Calculated properties

[DFT (LDA)] CdAl2Te4 (space group P-42m): ε_s = 11.0
[DFT-PBEsol] tetragonal Li₂RbTe₂Tl (space group #99): ε_s = 20.1
[DFT-PBEsol] rhombohedral Ag₃AuS₂ (space group #155): ε_s = 14.0
[DFT-PBEsol] rhombohedral AlO₆ScY₂ (space group #148), -0.8% [0001] uniaxial strain: ε_s = 26.1
[DFT-PBEsol] tetragonal GeO₂ (space group #141): ε_s = 11.7 [lab value: GeO2 (P42/mnm): static permittivity = 14.5 (single crystal, in the basal plane, infrared reflectance)]
[DFT-PBEsol] CO2 (space group P21/c): ε_s = 6.4 [lab value: CO2 (Pa-3): static permittivity = 2.12 (polycrystal, 96% dense, time-domain reflectometry)]
[r2SCAN+D3(BJ)] trigonal IrKS₂ (space group #164): ε_s = 9.3
[DFT-PBEsol] monoclinic CdClS₂Sb (space group #12): ε_s = 37.0
[DFT-PBEsol] rhombohedral Cl₆LiNaSn₂ (space group #146): ε_s = 17.1
[DFT-PBEsol] tetragonal BeCd₄Te₅ (space group #82) (remark: doubtful): ε_s = 11.5
[DFT-PBEsol] tetragonal Ba₂F₂HgSe₂ (space group #115) (remark: doubtful): ε_s = 15.1
[DFT-r2SCAN] indium β-alumina (Al₁₁InO₁₇), biaxial ε_∥ = +1%, (10-10) plane: ε_s = 16.1